First-principles data

At the GGA-PBEsol level, monoclinic La₃SbBiAs (space group C2/c) (at p = 2 GPa) shows a lowest optical phonon at the zone centre (negative if imaginary) of 62.77 cm⁻¹.
According to r²SCAN, monoclinic KNa₂TlBr₄ (space group P2/m) has a highest zone-centre vibration of the computed cell of 160.8 cm⁻¹.
At the PET-OMAD-S (machine-learned potential) level, VCoGe (space group F-43m) shows a volume of 13.5 Å³/atom.
At the mBEEF level, Cs2Ca2AsP (space group P4mm) shows a volume of 37.1 Å³/atom.
According to r²SCAN, rhombohedral NaAsCO (space group R3̄) has an energy of formation of -0.16 eV/atom.
In the lab, SiO2 (P42/mnm) shows an optical gap of 8.75 eV (single crystal, 290 K, optical absorption threshold). According to LDA, monoclinic SiO₂ (space group P2₁/c) has a calculated smallest direct gap of 6.182 eV.
At the BLYP level, cubic Sr₃GeO₅ (space group P4̄3m) shows a calculated band gap of 2.32 eV.
According to DD-PBE0, RbMgInCl6 (space group P312) has a calculated smallest direct gap of 7.316 eV.
Measurements on Cu2CdSnSe4 (I-42m) find a volume of 24.26 Å³/atom (diffraction). At the LDA level, stannite Cu₂CdSnSe₄ shows a volume of 23.5 Å³/atom.
According to r²SCAN, rhombohedral Ca₂MgN₆C₆O₆ (space group R3̄) has a mean electronic relative permittivity of 3.306, a long-wavelength refractive index (mean over directions) of 1.818 and a birefringence (extraordinary less ordinary index) of -0.314.
According to GGA-PBEsol, Lu4SiGe3O14 (space group R-3m) has a volume of 10.5 Å³/atom.
At the GGA-PBEsol level, tetragonal Ga₂Se₃ (space group I4₁md) ((001) biaxial strain, ε = +1.2%) shows a static permittivity of 8.9.